| formula | symmetry | system | measured | theory | remark | result |
|---|---|---|---|---|---|---|
| SnP3 | R-3m | - | - | PBEsol | - | coherence length without defects 1341 nm; product of λ and the phonons' mean square energy 268 meV²; London penetration depth without defects 67 nm; logarithmic mean energy of the phonons that couple 17.7 meV |
| SrBiO2I | I4mm | - | SrBiO2I (Cmcm): volume 22.80 Å³/atom (diffraction) | r²SCAN | - | volume 23 Å³/atom |
| TbAgPo2 | P212121 | - | - | HSE06 | 4f levels left out | calculated band gap 1.1 eV |
| Li2GeF6 | Fm-3m | - | - | HSE06 | without LO-TO splitting | highest zone-center phonon 656 cm-1 |
| Y3C2 | P-3m1 | - | - | r2SCAN+rVV10 | - | width of the hyperbolic range of photon energy 0.05 eV; chroma C* 4; lightness L* 69; redness a* 0.00; yellowness b* 4; least plasma energy over polarisations 0.86 eV |
| Ba2AlNbO6 | Fm-3m | - | - | time-dependent LDA | - | main peak of electron energy loss by TDDFT 27.7 eV |
| defect chalcopyrite ZnGa2Te4 | I-4 | - | - | r²SCAN | - | volume 31 Å³/atom |
| SbAsO3 | P21 | - | - | r2SCAN+rVV10 | - | static dielectric constant 19 |
| BaTeO3 | R3m | - | BaTeO3 (P21/m): optical gap 3.8 eV (from a Tauc plot for direct transitions, at an unstated temperature, by diffuse reflectance, on a powder) | G0W0 with spin-orbit coupling | - | calculated band gap 2.7 eV |
| TlYS2 | R-3m | - | - | r²SCAN | - | calculated band gap 1.8 eV |
| Sc2PCl2 | P-3m1 | - | - | r2SCAN+rVV10 | - | exfoliation energy 14.1 meV/Å² |
| RbTaMoO6 | P41 | - | - | r2SCAN, quasi-harmonic to first order | - | mean linear thermal expansion at 300 K by r2SCAN 3.1 10⁻⁶/K; mean linear thermal expansion from 300 to 1000 K by r2SCAN 3.7 10⁻⁶/K; mean Grüneisen parameter at 300 K by r2SCAN 0.36; thermal pressure coefficient at 300 K by r2SCAN 0.73 MPa/K; thermal expansion along a at 300 K by r2SCAN 10.0 10⁻⁶/K; thermal expansion along b at 300 K by r2SCAN 10.0 10⁻⁶/K |
| Sn2SeI2 | R-3m | - | - | rev-vdW-DF2 | - | formation energy -0.5 eV/atom |
| Cs9Mo6Re5O40 | P1 | - | - | r²SCAN | - | static dielectric constant 7 |
| CrSI | F-43m | - | - | r2SCAN+rVV10 | - | density-of-states mass of the electrons 0.70 mₑ; electron mass in the lightest direction 0.57 mₑ; electron mass in the heaviest direction 0.57 mₑ; electrons' distance to the next band at their edge 0.41 eV; density-of-states mass of the holes 13.48 mₑ; hole mass in the lightest direction 3.10 mₑ |
| TaNF | Pmmn | - | - | r2SCAN+rVV10, for the best-conducting or the mean polarisation | - | energy of the lowest plasmon for the best-conducting or the mean polarisation 3.42 eV |
| NaLi3(SO4)2 | P21 | - | - | r²SCAN | - | static dielectric constant 5 |
| hexagonal Ag2O | P-3m1 | - | - | r²SCAN | the magnetic order is undecided | magnetic moment 0.1 μB/atom |
| Sr2Sn3Bi3 | R-3m | - | - | r²SCAN | - | magnetic moment 0.0 μB/atom |
| defect chalcopyrite HgIn2Te4 | - | - | - | phonons at Γ and the response to a field (r2SCAN+rVV10) | - | static permittivity, as AMSET was given it 13.9; polar phonon's effective energy 15 meV |
| Mg2Ti3B2O4 | P-6m2 | - | - | r2SCAN, harmonic | - | lowest optical phonon at Γ (negative if imaginary) by r2SCAN 124 cm⁻¹; highest phonon at Γ without the LO shift by r2SCAN 1000 cm⁻¹; lowest phonon among the waves that double the cell (negative if imaginary) by r2SCAN 68 cm⁻¹; most imaginary phonon (negative, or 0 if there is none) by r2SCAN 0 cm⁻¹; top of the phonon spectrum by r2SCAN 1022 cm⁻¹; mean phonon frequency by r2SCAN 443 cm⁻¹ |
| La2PBr2 | P-3m1 | - | - | optB86b-vdW | - | density 4.99 g/cm³; energy above competing phases -14 meV/atom; states at Fermi level 0.36 per eV per atom |
| TeO2 | P3221 | - | TeO2 (P41212): cohesive energy 3.57 eV per atom (heats of formation); TeO2 (paratellurite, P41212): density 5.9 g/cm³ (single crystal, 293 K) | r²SCAN | - | density 5.60 g/cm³; energy above competing phases -61 meV/atom; cohesive energy 3.71 eV/atom |
| K2HfF6 | P-3m1 | - | - | r²SCAN | - | volume 16 Å³/atom |
| LaAgO3 | Pnma | - | - | r²SCAN | - | magnetic moment 0.0 μB/atom |
| NbOBrCl | C2 | - | - | HSE06 | - | calculated band gap 1.8 eV |
| SrLuPd | P-62m | - | - | r2SCAN, from the optical spectrum | - | plasma energy of the free electrons 2.32 eV |
| CaBiS2I | C2/m | - | - | HSE06 | - | calculated band gap 2.4 eV |
| CdAlSbTe | Pca21 | - | - | r²SCAN | - | density 5.04 g/cm³; energy above competing phases 12 meV/atom; cohesive energy 2.78 eV/atom |
| HgPdCl6 | R-3 | - | - | r2SCAN+rVV10 | - | field gradient Vzz at Cl 27.12 10²¹ V/m²; asymmetry η of the gradient at Cl 0.50; quadrupole resonance frequency of ³⁵Cl 27.88 MHz; quadrupole coupling of ³⁵Cl 53.58 MHz |
| KLaSiSe4 | P21 | start: r²SCAN | - | GW (G0W0 from r2SCAN) | - | calculated band gap 3.7 eV |
| OsPdAs4 | Fdd2 | - | - | r2SCAN+rVV10 | - | density 9.24 g/cm³; cohesive energy 4.52 eV/atom |